Simulation summary

SevenNet-0 (machine-learned potential) run on MnNiAl2 (P4/mmm) finished: volume = 12.3 Å³/atom
WC run on zinc-blende GaP (F-43m) finished: volume = 20.6 Å³/atom; vs observed: volume 20.24 Å³/atom (diffraction)
PBE run on Hf2Zr7Co2As4 (P4/mbm) finished: volume = 18.8 Å³/atom
PBE+U run on Sr4Ni6MoO16 (Fmm2) finished: volume = 17.4 Å³/atom
PBEsol run on TaV4WC6 (P-6), (0001) in-plane biaxial strain of +1.6% finished: volume = 9.9 Å³/atom
PBE run on Ba2RuTaO6 (Fm-3m) finished: volume = 13.6 Å³/atom
SevenNet-l3i5 (machine-learned potential) run on BiAlO2Te (I4mm) finished: volume = 19.7 Å³/atom
PBE run on Nd2Fe4Co13 (R3m) finished: volume = 13.2 Å³/atom
PBEsol run on NbZrSi2O8 (Amm2), at 1.5 GPa finished: volume = 10.7 Å³/atom
PBEsol run on NaNb4O5F (P4/mmm) finished: volume = 12.8 Å³/atom
PBE run on K3Bi2PS6 (P-3m1) finished: volume = 25.9 Å³/atom
LDA run on ordered In0.5Al0.5MnSn (P4mm), antiferromagnetic order between adjacent (001) planes finished: volume = 18.1 Å³/atom